DFT results

| crystal | symmetry | system | functional | result | experiment |
|---|---|---|---|---|---|
| KCaCuF6 | Imma | - | r²SCAN shifted to the HSE06 gap | absorption threshold for vertical transitions at α = 1 μm⁻¹ 3.48 eV; calculated onset energy in excess of the band gap Eg 0.01 eV; absorption threshold for vertical transitions at α = 10 μm⁻¹ 3.56 eV; α_dir(589 nm) 0.00 per μm; maximum theoretical PV efficiency for a 0.5-micrometer-thick absorber (direct absorption only) 1.1 % | - |
| Ge3Sb2O9 | P63/m | - | r²SCAN+SOC | r2SCAN-calculated gap including spin-orbit effects 3.63 eV | - |
| Bi7Sb3 | R3m | 121Sb Mössbauer spectrum | r²SCAN+rVV10 | ⟨δ⟩ relative to InSb -2.53 mm/s | - |
| NbO2 (niobium(IV) oxide) | C2 | - | r2SCAN | stiffness matrix element C44 48.7 GPa; stiffness matrix element C55 83.4 GPa; stiffness matrix element C66 54.5 GPa; stiffness matrix element C15 12.6 GPa; stiffness matrix element C25 -23.2 GPa; stiffness matrix element C35 31.9 GPa | - |
| K6AuCl5 | C2/m | - | r²SCAN+rVV10 | number of electrons in occupied 3p states per K atom 6.0; DOS-weighted average of E − E_VBM over occupied K 3p states -12.11 eV; number of electrons in occupied 5d states per Au atom 9.9; DOS-weighted average of E − E_VBM over occupied Au 5d states -0.89 eV; number of electrons in occupied 3p states per Cl atom 5.8; DOS-weighted average of E − E_VBM over occupied Cl 3p states -1.71 eV | - |
| L12 HfPt3 | Pm-3m | - | r2SCAN | G 119 GPa; E 309 GPa; lateral contraction ratio ν 0.29; mass density 19.7 g/cm³; bulk modulus B 252 GPa; Ranganathan–Ostoja-Starzewski anisotropy index 0.17 | - |
| Sr5Sn2P6 | Pbam | - | r²SCAN+SOC | valence-band spin splitting Δv 0.00 meV; linear spin-splitting coefficient for holes 0.00 eV Å; conduction-band spin splitting 0.00 meV; spin-splitting coefficient α for conduction electrons 0.00 eV Å | - |
| La2Cu5Si3 | Ibam | - | r2SCAN | formation energy from the elements -0.47 eV atom⁻¹ | - |
| SrRuO3 (monostrontium ruthenate) | Cm | - | r2SCAN | number of electrons in occupied 4d states per Ru atom 6.0; DOS-weighted average of E − E_VBM over occupied Ru 4d states -4.19 eV; number of electrons in occupied 2p states per O atom 5.0; DOS-weighted average of E − E_VBM over occupied O 2p states -4.36 eV | - |
| KDySiS4 | P21 | - | r2SCAN | formation energy from the elements -1.65 eV atom⁻¹ | - |
| CaCoTeO6 | Cc | - | r²SCAN+U | stiffness matrix element C11 265 GPa; stiffness matrix element C12 113 GPa; stiffness matrix element C13 62.5 GPa; stiffness matrix element C22 268 GPa; stiffness matrix element C23 64.0 GPa; stiffness matrix element C33 133 GPa | - |
| BaCaCuSb2 | Cmc21 | - | HSE06 | calculated electronic band gap 0.00 eV | - |
| Au2InSn | Pmmn | - | r2SCAN | optical absorption per unit volume of a small spherical particle in water between 400 and 700 nm 10 μm²/μm³; optical absorption per unit volume of a small spherical particle in water between 700 and 1350 nm 2.7 μm²/μm³ | - |
| ScPt5Al | P4/mmm | - | r2SCAN | interband part of Im ε(ω) at a photon energy of 3 eV 21; interband part of Im ε(ω) at a photon energy of 5 eV 8.5 | - |
| Co(OH)2 (cobalt dihydroxide) | C2/m | - | r²SCAN+U+rVV10 | stiffness matrix element C44 33.4 GPa; stiffness matrix element C55 34.0 GPa; stiffness matrix element C66 41.9 GPa; stiffness matrix element C15 -5.7 GPa; stiffness matrix element C25 2.8 GPa; stiffness matrix element C35 2.8 GPa | - |
| Ti5Si3 | I4/mcm | - | r2SCAN | bulk elastic modulus 141 GPa | Ti5Si3 (P63/mcm): bulk modulus = 140 GPa (single crystal, Hill average of elastic constants measured by resonance) |